{"formula": "Cd₆S₂SeTe₃", "sg": "Cm, no. 8", "case": "+2% biaxial (001) strain at constant perpendicular cell length", "xc": "r2SCAN meta-GGA", "electron effective mass [electron masses]": 0.10}
{"formula": "W₂CrMn", "sg": "Fm-3m, no. 225", "case": "constrained to the Nb₂CrMn lattice", "xc": "r2SCAN meta-GGA", "elastic Debye temperature [K]": 348.2}
{"formula": "Cd₂ZnS₃", "sg": "Cc, no. 9", "xc": "PET-OMat-S (machine-learned potential)", "volume [Å³ per atom]": 24.0}
{"formula": "Pb₃Cd₂S₅", "sg": "R3m, no. 160", "xc": "r²SCAN+rVV10", "density [g/cm³]": 6.320, "mean distance to the nearest neighbour [Å]": 2.638, "lattice constant a [Å]": 4.141, "lattice constant c [Å]": 53.45, "mean distance from the Cd site to its 4 nearest neighbours [Å]": 2.564}
{"formula": "Ti₂Co₇", "sg": "Fmmm, no. 69", "xc": "PET-OMat-S (machine-learned potential)", "shear modulus (Hill average) [GPa]": 75.20, "Young's modulus (Hill average) [GPa]": 196.6, "Poisson's ratio (Hill average)": 0.307, "longitudinal speed of sound in a polycrystal [km/s]": 5.848, "transverse speed of sound in a polycrystal [km/s]": 3.084, "elastic Debye temperature [K]": 450.1}
{"formula": "In3Al2Sb3As2", "sg": "Cm", "case": "at 2 GPa", "xc": "PBE0", "calculated band gap [eV]": 1.60}
{"formula": "VRh", "sg": "Cmmm, no. 65", "case": "-2% equibiaxial strain in (001)", "observed": "unstrained VRh (P4/mmm): volume = 13.58 Å³/atom (diffraction)", "xc": "DFT (PBEsol)", "volume [Å³ per atom]": 12.9}
{"formula": "Pb₆S₂SeTe₃", "sg": "C2/m, no. 12", "xc": "DFT (PBEsol)", "extinction coefficient at 193 nm": 1.433}
{"formula": "CsCoC4O4", "sg": "I-4", "xc": "GLLB-SC", "calculated band gap [eV]": 5.77}
{"formula": "MnNi₁₀", "sg": "C2/m, no. 12", "case": "uniaxially strained by +2.4% along [010]", "xc": "DFT (PBEsol)", "volume [Å³ per atom]": 10.6}
{"formula": "HfVCoSi₂", "sg": "I-4m2, no. 119", "xc": "DFT (PBEsol)", "remark": "without LO-TO splitting", "highest zone-center phonon [cm⁻¹]": 534}
{"formula": "A15 Cr₃Rh", "case": "-1% equibiaxial strain in (001)", "observed": "unstrained Cr3Rh (A15, Pm-3n): band gap = 0 eV (a metal, no gap)", "xc": "HISS", "calculated band gap [eV]": 0.00}
{"formula": "MnBi₂AlO₆", "sg": "R3, no. 146", "xc": "MACE-MPA-0 (machine-learned potential)", "remark": "without LO-TO splitting", "highest zone-center phonon [cm⁻¹]": 568}
{"formula": "Pb₃O₄ (lead tetroxide)", "sg": "P2₁/c, no. 14", "case": "constrained to the Sn₃O₄ lattice", "xc": "HSE12s", "calculated smallest direct gap [eV]": 2.993}
{"formula": "K₂MoF₆", "sg": "P-3m1, no. 164", "xc": "r2SCAN meta-GGA", "remark": "doubtful: two programs disagree under PBEsol", "extinction coefficient at 193 nm": 0.145}
{"formula": "MoIr₃Co₂", "sg": "P-6m2, no. 187", "case": "constrained to the MoCu₃Co₂ lattice", "xc": "r2SCAN meta-GGA", "magnetic moment [μB per atom]": 0.74}